{"formula": "gold copper chloride (AuCuCl6)", "sg": "R-3", "xc": "HSE06", "remark": "doubtful", "calculated energy band gap [eV]": 0.6}
{"formula": "ordered In0.5Ga0.5As", "sg": "Cmmm", "case": "constrained to the InGaSb2 lattice", "xc": "r2SCAN", "remark": "doubtful: it relaxed to a cell whose proportions differ from the given one's by over 8%", "calculated energy band gap [eV]": 0.0, "experiment": "In0.5Ga0.5As (alloy): band gap 0.8 eV (polycrystal, 100 K, direct, n = 5e16 to 2.5e18 cm-3, photoconductivity)"}
{"formula": "BaSrRhH5", "sg": "Imm2", "case": "+2.4% uniaxial strain along [100], other dimensions held", "xc": "HSE06", "remark": "doubtful: the k-points may have missed a band edge, or a crossing of bands", "calculated energy band gap [eV]": 1.0}
{"formula": "Sn2CdPbTeSe3", "sg": "Fmmm", "xc": "HSE06", "calculated energy band gap [eV]": 0.0}
{"formula": "FePt2Ni", "sg": "P4/mmm", "case": "+1.5% biaxial strain in the (001) plane", "xc": "HISS", "calculated energy band gap [eV]": 0.0}
{"formula": "Al6Sb5As", "sg": "Cm", "xc": "HSE06@PBE", "calculated energy band gap [eV]": 1.7}
{"formula": "delafossite CuGaO2", "sg": "R-3m", "case": "+1.12% shear strain between [1-100] and [0001]", "xc": "B3LYP", "calculated energy band gap [eV]": 2.8, "experiment": "unstrained CuGaO2 (R-3m): band gap 2.55 eV (powder, optical absorption)"}
{"formula": "Ru2YAsP", "sg": "I4mm", "xc": "PBEsol+DMFT", "calculated energy band gap [eV]": 0.0}
{"formula": "Y2IrNi3 intermetallic", "sg": "R-3m", "xc": "LDA", "calculated energy band gap [eV]": 0.0}
{"formula": "Ag2BaGeS3Se", "sg": "P21", "case": "-3% biaxial (100) strain at constant perpendicular cell length", "xc": "HSE12", "calculated energy band gap [eV]": 1.9}
{"formula": "TaPdHg2 intermetallic", "sg": "P4/mmm", "case": "constrained to the ZrPdHg2 lattice", "xc": "TPSS", "calculated energy band gap [eV]": 0.0}
{"formula": "Fe3Ir intermetallic", "sg": "P4/mmm", "case": "+1.2% biaxial strain parallel to (001)", "xc": "LDA", "calculated energy band gap [eV]": 0.0}
{"formula": "magnesium cobalt gold boride (MgCoAu2B)", "sg": "P4/mmm", "case": "constrained to the MgCoCu2B lattice", "xc": "HSE06", "calculated energy band gap [eV]": 0.0}
{"formula": "Zn2As2O7", "sg": "P-1", "xc": "PBE0-1/3", "calculated energy band gap [eV]": 5.7}
{"formula": "titanium vanadium chromium nitride (Ti3VCrN5)", "sg": "R3m", "case": "+2% biaxial (0001) strain at constant perpendicular cell length", "xc": "PBEsol", "calculated energy band gap [eV]": 0.0}
{"formula": "delafossite AlCuO2", "sg": "R-3m", "case": "uniaxial [0001] strain of +1%", "xc": "r²SCAN0", "calculated energy band gap [eV]": 4.4}
{"formula": "V2SnS5Te", "sg": "P3m1", "xc": "PBEsol+DMFT", "calculated energy band gap [eV]": 0.0}
{"formula": "yttrium vanadium oxide (YV2O6)", "sg": "P-31m", "xc": "r2SCAN", "calculated energy band gap [eV]": 0.0}
{"formula": "AlBN2", "sg": "P3m1", "case": "+0.75% biaxial strain parallel to (0001)", "xc": "PBE0", "calculated energy band gap [eV]": 6.3}
{"formula": "Sc2TlSe", "sg": "R3m", "xc": "PBEsol", "calculated energy band gap [eV]": 0.0}
{"formula": "hafnium niobium nitride (HfNb3N4)", "sg": "C2/m", "xc": "vdW-DF-cx", "calculated energy band gap [eV]": 0.0}
{"formula": "C2H2N2S2", "sg": "Pbca", "case": "at 4.5 GPa", "xc": "GW (G0W0@r²SCAN)", "remark": "doubtful: the cells may differ in a second way, such as a distortion that only some of them made, so their differences needn't come from the stated change", "calculated energy band gap [eV]": 4.5}
{"formula": "sodium rubidium lanthanum oxide (NaRbLa2O4)", "sg": "P-6m2", "xc": "DSH", "calculated energy band gap [eV]": 6.4}
{"formula": "Pt5Al3 intermetallic", "sg": "Cmmm", "xc": "r²SCAN+SOC", "calculated energy band gap [eV]": 0.0}